DFT results

At the r²SCAN level, Mn6GaGe [No. 187] shows a cell volume per atom of 13.8 Å^3/atom. According to r2SCAN+rVV10, Si2Se3 [No. 1] has a cell volume per atom of 28.0 Å^3/atom. At the r2SCAN+rVV10 level, Hf2PNSe [No. 11] shows a cell volume per atom of 18.3 Å^3/atom. At the r²SCAN level, GeReS3 [No. 14] shows a cell volume per atom of 20.9 Å^3/atom. According to r²SCAN, α-potassium tetrahydroaluminate has a cell volume per atom of 15.2 Å^3/atom. Experimentally, KAlH4 (Pnma) has a volume of 16.02 Å³/atom (diffraction). According to r²SCAN, Mg3RuO5 [No. 31] has a cell volume per atom of 9.8 Å^3/atom. According to r2SCAN+rVV10, YZr2Te3 [Imm2] has a cell volume per atom of 25.6 Å^3/atom. According to r²SCAN, CaZnSn2 [No. 166] has a cell volume per atom of 26.9 Å^3/atom. According to r²SCAN, NaWSi2 [Cmcm] has a cell volume per atom of 19.8 Å^3/atom. At the r2SCAN+rVV10 level, ZnAl2TaS6 [No. 109] shows a cell volume per atom of 18.9 Å^3/atom. At the r2SCAN+rVV10 level, NiTeSe5 [No. 1] shows a cell volume per atom of 26.4 Å^3/atom. At the r²SCAN level, BPN2 [Pmn21] shows a cell volume per atom of 9.2 Å^3/atom.